formula & space group & system & method & energy of formation [eV/atom] & observed \\
\hline
LiMo$_{4}$Ni$_{3}$O$_{16}$ & P2 & - & r²SCAN & -1.87 & - \\
IrS$_{6}$Sc$_{3}$ & Fdd2 & - & r2SCAN+rVV10 & -1.71 & - \\
Na$_{3}$OSb & Cm & - & r2SCAN+rVV10 & -1.04 & - \\
O$_{6}$V$_{2}$Zn & C2/c & - & r2SCAN+U+rVV10 & -2.17 & - \\
O$_{6}$Sc$_{2}$W & P321 & - & r²SCAN & -3.21 & - \\
AgAlBeMgSe$_{4}$ & I$\bar{4}$ & - & r2SCAN+rVV10 & -0.93 & - \\
TaAlB4 & Immm & - & r²SCAN & -0.36 & - \\
Ag$_{2}$As$_{3}$Sr$_{3}$ & C2/c & - & r²SCAN & -0.96 & - \\
Ca$_{3}$Cu$_{2}$Ga$_{9}$ & Immm & - & r²SCAN & -0.43 & - \\
CaHfSe$_{6}$Y$_{2}$ & Pmn2$_{1}$ & - & r2SCAN+rVV10 & -1.95 & - \\
SbZr$_{3}$ & P4/mmm & spin polarization neglected & r²SCAN & -0.52 & - \\
Mg$_{2}$O$_{5}$Sc$_{2}$ & C2/c & - & r²SCAN & -3.38 & - \\
ε-Bi2O3 & Pccn & - & HSE & -1.11 & Bi2O3 (P21/c): formation enthalpy -573.9 kJ/mol \\
Ca$_{9}$O$_{9}$Re & P4/mmm & - & r²SCAN & -2.98 & - \\
As$_{2}$C$_{3}$NaNb$_{4}$ & R$\bar{3}$m & - & r²SCAN & -0.59 & - \\
scheelite LuO$_{4}$P & - & - & r²SCAN & -3.18 & LuO4P (I41/amd): formation enthalpy -1956 kJ/mol (powder, 298.15 K, oxide-melt solution calorimetry) \\